NiAuBaAs2 (I-4m2) was studied in PBEsol (remark: without LO-TO splitting), where its highest optical phonon frequency at Γ equals 204 cm-1.

Within r2SCAN, Ga3Sr (R-3m) is found to have a ρ of 5.236 g/cm³, a mean NN distance of 2.779 angstrom, a lattice parameter a of 4.278 angstrom, a cell parameter along the c axis of 17.82 angstrom and a mean bond length between the Ga site and its 6 nearest neighbours of 2.785 angstrom.

NbMoSi2 (Imm2) (on the lattice of NbMoAs2) was studied in AM05, where its near-Fermi-level density of states (DOS, window half-width ≈ 0.2 eV) equals 0.636 states/eV per atom and its Fermi-surface average of vF equals 3.083 10⁵ m/s.

In3LiBa (I-4m2) (at the lattice parameters of BaZnIn3) was studied in r2SCAN (remark: without LO-TO splitting), where its highest optical phonon frequency at Γ equals 290 cm-1.

Within r2SCAN, MoTa4 (R-3m) is found to have an ab-plane electron-phonon resistivity at room temperature of 19.09 uOhm cm, an e-ph resistivity at room temperature (I ∥ c) of 20.42 uOhm cm, an electron-phonon coupling parameter of 0.780 and an electronic mean free path ℓ at room temperature of 4.031 nm.

CuSr (R-3m) (ε = -3% along [0001], all other strain components zero) was studied in r2SCAN, where its lowest optical phonon frequency at Γ (imaginary shown as negative) equals 71.50 cm-1.

Fr2NbSeCl5 (I4mm) (+1.5% uniaxial strain along [001]) was studied in PET-MAD-S 1.6 (machine-learned potential), where its volume per atom equals 32.0 Å³ per atom.

Rb2NaInBr4 (P2/m) was studied in vdW-DF2, where its ΔHf equals -1.75 eV per atom.

thallous telluride (C2/m) (at the lattice parameters of In2Te) was studied in HSE06, where its theoretical energy band gap equals 0.00 eV.

Bi3Sb2Se (P-3m1) was studied in LDA, where its near-Fermi-level density of states (DOS, window half-width ≈ 0.2 eV) equals 0.565 states/eV per atom.

NaBiTi2O6 (Imm2) (on the lattice of NaBiHf2O6) was studied in HSE06, where its theoretical smallest direct gap equals 4.258 eV. Experiment gives unstrained Bi0.5Na0.5TiO3 (rhombohedral perovskite, R3c) a band gap of 3.07 eV (powder, UV-vis absorption).

NaGeAs (P3m1) was studied in PBEsol, where its Hill shear modulus equals 22.47 GPa, its E_Hill equals 55.97 GPa, its C11 equals 92.81 GPa, its C12 equals 22.16 GPa and its C13 equals 16.09 GPa.

Within r2SCAN, Zn2Si (Immm) is found to have a ρ of 5.877 g/cm³.

BeCd4S4Se (R3m) was studied in r2SCAN0+SOC, where its volume per atom equals 23.6 Å³ per atom.

SnSi11 (P-4m2) (at the lattice parameters of GeSi11) was studied in HSEsol, where its theoretical energy band gap equals 0.68 eV.

Within r2SCAN, Al3LiTi2 (Cmmm) is found to have a volume per atom of 15.8 Å³ per atom.

Within rSCAN, B3 magnesium selenide ((110) plane strained biaxially by +2%) is found to have a theoretical smallest direct gap of 3.043 eV. Experimentally, unstrained MgSe (zinc blende, F-43m) has a band gap of 4.05 eV (300 K).

Within PBEsol, Sn4RuP4 (P1) is found to have a lowest optical phonon frequency at Γ (imaginary shown as negative) of 86.07 cm-1.

Within r2SCAN, In2Rh (Cmc21) (ε = +3% along [001], all other strain components zero) is found to have a lowest optical phonon frequency at Γ (imaginary shown as negative) of 37.19 cm-1.

Within r2SCAN, TiW2SiC4 (P3m1) (remark: without LO-TO splitting) is found to have a highest optical phonon frequency at Γ of 731 cm-1.

Within r2SCAN, AlIn2PSb2 (Cm) (at 2 GPa) is found to have a volume per atom of 28.8 Å³ per atom.

Within SevenNet-l3i5 (machine-learned potential), Nb2TiCN2 (Cm) is found to have a ΔHf of -0.86 eV per atom.

Within HISS, SnPb5S4Se2 (P-3m1) is found to have a theoretical smallest direct gap of 0.717 eV.

Within PBEsol, Li2AgPS4 (I-42m) (+6.75% shear, axes [100] and [001]) (remark: without LO-TO splitting) is found to have a highest optical phonon frequency at Γ of 525 cm-1.

Within HSE12s, Mo2O3 (R-3c) is found to have a volume per atom of 10.1 Å³ per atom.

Within HSE06, Pt3WMg2 (P4/mmm) is found to have a theoretical energy band gap of 0.00 eV.

dilithium peroxide (P42/mnm) (at 10 GPa) was studied in MACE-MPA-0+D3(BJ) (machine-learned potential), where its volume per atom equals 8.2 Å³ per atom. Measurements on LiO (P63/mmc) at ambient pressure find a volume of 8.37 Å³/atom (diffraction).

Within r2SCAN, Al3CuNiRu (P4mm) is found to have a ΔHf of -0.58 eV per atom.

Al2CaC2 (P-3m1) ((0001) plane strained biaxially by -3.6%) was studied in rSCAN, where its theoretical energy band gap equals 1.03 eV.

Within r2SCAN, B2 iron monosilicide ((111) plane strained biaxially by -1%) is found to have a volume per atom of 10.0 Å³ per atom.

NiZrSi (C2/m) was studied in r2SCAN+rVV10, where its theoretical energy band gap equals 0.00 eV.

Pb3S2Te (P-3m1) was studied in WC, where its theoretical smallest direct gap equals 0.543 eV.